## SrMg2 in P63/mmc, neutral Sr vacancy, 36-atom cell
r2SCAN results
mean density of states in a window of roughly ±0.4 eV centred on EF: 0.657 states/eV per atom

## GaAl5N6 in P31m
WC results
cell volume per atom: 10.7 A^3/atom

## Sn2TiGeO8 in P-1
LDA (VWN) results
remark: doubtful: it includes the strain energy of another functional's geometry
E_mix (ref. Sn3GeO8 and Ti3GeO8, both C2/m): 13.04 meV atom⁻¹

## GeSn2N4 in P2_1/m
MACE-MPA-0 (machine-learned potential) results
Debye temperature from elastic wave velocities: 335.8 K

## B1 SiC(0 0 1), 12.2-Å-thick slab
PBE+D3 results
work function φ: 4.51 eV
experimental value: SiC (phase not stated): work function 3.5 eV (effective Richardson value, thermionic emission)

## PbSO3, freestanding sheet
PBE results
hole effective mass (harmonic mean over directions): 4.488 m0

## WGeSi(1 0 0) in I4mm, 11.4-Å-thick slab
PBEsol results
mean density of states in a window of roughly ±0.2 eV centred on EF: 0.525 states/eV per atom

## ordered Si0.875Ge0.125 in R3
GFN1-xTB (tight binding) results
cell volume per atom: 20.5 A^3/atom

## GaAl2In3N6 in P31m
PET-OMat-S (machine-learned potential) results
formation energy per atom: -0.45 eV/atom

## cubic BAs in F-43m, (110) surface, 20.4 Å film
HSE06@PBE results
IP: 5.41 eV

## AlGa2AsSb2 in P3m1, point defect Cd_Al, on 1 of 4 sublattice sites
vdW-DF results
remark: doubtful: it includes the strain energy of another functional's geometry
substitutional energy: 1.23 eV

## ordered Ga0.5Al0.5N in P3m1, point defect Si_Al (site 2 of 3), on 1 of 12 sublattice sites
PBEsol results
substitutional energy: 2.43 eV

## PdPtSi2 in Pmc2_1
PBE results
mean density of states in a window of roughly ±0.4 eV centred on EF: 0.278 states/eV per atom

## AgCsO in I4/mmm
SevenNet-l3i5 (machine-learned potential) results
cell volume per atom: 28.7 A^3/atom
experimental value: volume 26.96 Å³/atom (diffraction)

## ordered In0.5Ga0.5As0.5Sb0.5(11-20) in R3m, 6.4-Å-thick slab
LDA results
nearest-neighbor distance averaged over all atoms: 2.546 Å
slab thickness between the outermost nuclei: 5.108 Å
minimum nearest-neighbour distance: 2.453 Å

## PbSiC2 in P3m1, point defect v_C^0 (site 4 of 6), periodic cell with 36 atoms
PBEsol results
avg. 1NN radial relaxation around the defect (+ outward, − inward): 0.014 Å
maximum atomic displacement in the host lattice: 0.323 Å

## RuSeTe in Pmn2_1
PBE results
aggregate shear-wave velocity VS: 2.983 km/s
Debye temperature from elastic wave velocities: 356.9 K

## Ga3Fe(0 0 1) in P4_2/mnm, 9.8-Å-thick slab
PBE results
remark: doubtful
nearest-neighbor distance averaged over all atoms: 2.418 Å
slab thickness between the outermost nuclei: 9.681 Å
minimum nearest-neighbour distance: 2.334 Å

## ordered AlP0.5As0.5 in R3m, point defect P_As^0, 52-atom host supercell, chemical potentials taken from the elemental phases
PBE results
energy of formation: -0.31 eV

## SnSi2(11-20) in P3m1, H-terminated 6.2 Å slab
MACE-MPA-0 (machine-learned potential) results
surface energy referenced to the bulk and molecular H2: 0.115 J m⁻²

## FeB-type TiSi(1 0 0) in Pnma, 9.7-Å-thick slab
LDA results
surface energy: 2.77 J m⁻²

## BN in P-6m2, freestanding sheet, 1L
LDA results
hole effective mass (harmonic mean over directions): 0.617 m0

## SnHfS4 in P2/m, freestanding sheet, 1L
r2SCAN+rVV10 results
theoretical energy gap: 0.70 eV

## ordered Ga0.5Al1.5NAs in R3m, point defect Al_Ga^0, periodic cell with 32 atoms
PBEsol results
mean density of states in a window of roughly ±0.4 eV centred on EF: 0.163 states/eV per atom